Simulation summary

Mg2HfSiO6 (R3) | SevenNet-0+D3(BJ) (machine-learned potential) | mean atomic volume: 10.1 A^3/atom
ordered Sc0.6Al0.4N (I4/mmm) | HSE06+D3(BJ)-ATM | calculated bandgap energy: 1.15 eV
ZnSiO3 (C2/m), ε_[010] = -2.25%, uniaxial | PW91 | E_strain: 4.748 meV atom⁻¹ | stress along the uniaxial loading direction (positive for tension): -6.889 GPa
MgZnO2 (R-3m), -2% uniaxial strain along [0001] | LDA | calculated direct band gap: 3.374 eV; vs lab value: MgZnO2 (alloy, P63mc): band gap 4.5 eV (film)
Fe2PCl, sheet, fixed Fe2AsCl cell | PBEsol (remark: doubtful) | net magnetization: 1.06 Bohr magnetons per atom
InGaAlP3 (Cm) | RPBE | reciprocal of the direction-averaged inverse hole effective mass: 0.263 m0
3R β-In2Se3 | r2SCAN+D3(BJ) (remark: doubtful) | average DOS within approximately ±0.2 eV of the Fermi level: 0.053 states/eV per atom
hexagonal BN | MACE-MPA-0 (machine-learned potential) (remark: doubtful: it includes the strain energy of another functional's geometry) | heat of formation: -1.33 eV atom⁻¹; vs lab value: formation enthalpy -250.91 kJ/mol, or -1.3003 eV/atom (hexagonal (h-BN), 298 K)
ordered Hf0.25Zr0.25Ti0.5O2 (I-4), ε_biax = -2.4% in the (001) plane | PBE | relative change in the (001) interplanar spacing: 1.991 %
Ge2Sb2Te5 (P1), P1 order with 56% unlike pairs | r²SCAN (remark: doubtful: it includes the strain energy of another functional's geometry) | heat of formation: -0.05 eV atom⁻¹; vs lab value: Ge2Sb2Te5 (layered tetradymite-like, P-3m1): formation enthalpy -96.16 kJ/mol, or -0.1107 eV/atom (298 K, silver-saturated, extrapolated from 455-505 K, EMF of galvanic cells)
MoReS2Se2 (P-6m2), ε_biax = +1% in the (0001) plane | r2SCAN+D3(BJ) | mean atomic volume: 18.9 A^3/atom
Ga4AlAs5 (R3m) | GFN1-xTB (tight binding) (remark: without LO-TO splitting) | highest phonon wavenumber at q = 0 (without LO–TO splitting): 332 cm-1
ZnCl2 (R-3m), at 0.5 GPa | GW (G0W0 from PBEsol) | calculated bandgap energy: 6.22 eV
LaLuSc2O6 (R3) | MACE-MPA-0 (machine-learned potential) | bulk modulus B0: 114 GPa
GaScN2 (P-4m2) | PBEsol | density ρ: 4.625 g/cc | avg. NN distance rNN: 2.005 Å | lattice parameter along the a axis: 3.310 Å | unit cell dimension c: 4.677 Å | average distance from the Sc site to its 4 nearest neighbors: 2.071 Å
NiZnSn2 (P-3m1) | PET-OMat-S (machine-learned potential) | G_Hill: 30.99 GPa | modulus of elasticity (Hill average): 81.64 GPa | elastic stiffness c11: 113.1 GPa | elastic stiffness c12: 57.96 GPa | elastic stiffness c13: 47.72 GPa | elastic stiffness c33: 137.9 GPa
MoSSe, sheet | rSCAN | reciprocal of the direction-averaged inverse hole effective mass: 3.695 m0
Pd2B (I4/mcm) | TPSS | average DOS within approximately ±0.2 eV of the Fermi level: 0.385 states/eV per atom
ordered Si0.5Sn0.5 (P63mc) | PBE | heat of formation: 0.16 eV atom⁻¹
ordered ZrS0.25Se0.25Te1.5 (P3m1), fixed Mo4SSeTe6 cell | rev-vdW-DF2 (remark: doubtful) | average DOS within approximately ±0.4 eV of the Fermi level: 0.887 states/eV per atom
CdGeAs2 (Pmm2) | PET-OMAD-S (machine-learned potential) | ΔE vs. I-42d order: 52.41 meV atom⁻¹
Zn3SSeTe (P3m1) | rSCAN | mean atomic volume: 23.3 A^3/atom
CoFe2O4 (Fd-3m) | PBEsol (remark: doubtful) | net magnetization: 0.56 Bohr magnetons per atom; vs lab value: saturation moment per atom 0.529 μB (spinel, 0 K)
NiZnInSb (P3m1) | PBE | mean atomic volume: 19.8 A^3/atom
ZrO2 (Pca21) | optB86b-vdW (remark: doubtful: it includes the strain energy of another functional's geometry) | heat of formation: -3.69 eV atom⁻¹; vs lab value: ZrO2 (phase not stated): formation enthalpy -1100.6 kJ/mol (298 K)
GeSb2STe3, sheet, uniaxial ΔL/L0 = +1.5% along the in-plane direction orthogonal to a shortest lattice vector | PET-OMat-S (machine-learned potential) | E_strain: 0.579 meV atom⁻¹ | uniaxial stress (tension positive): 0.532 N/m
cubic perovskite SrNbO3 (Pm-3m) | PBE | lattice parameter along the a axis: 4.061 Å | density ρ: 5.665 g/cc | avg. NN distance rNN: 2.199 Å | min. Sr–1NN distance: 2.872 Å | longest center-to-vertex distance in the Sr coordination polyhedron: 2.872 Å; vs lab value: a = 4.02 Å (cubic perovskite)
NiRuAl6 (P-6m2) | PBE | mean atomic volume: 15.0 A^3/atom
LuYFe4 (F-43m) | r2SCAN+rVV10 | average DOS within approximately ±0.2 eV of the Fermi level: 0.818 states/eV per atom | spin polarisation near the Fermi level: -57.16 % | largest on-site spin moment: 2.323 μB
ordered ZrSeTe0.25S0.75, sheet | PBEsol | heat of formation: -1.35 eV atom⁻¹
ilmenite-type LiTaO3 | PBEsol | mean atomic volume: 11.1 A^3/atom; vs lab value: LiTaO3 (R3c): volume 10.57 Å³/atom (293 K, diffraction)
cubic perovskite PbTiO3, under 12 GPa pressure | LDA | calculated direct band gap: 1.485 eV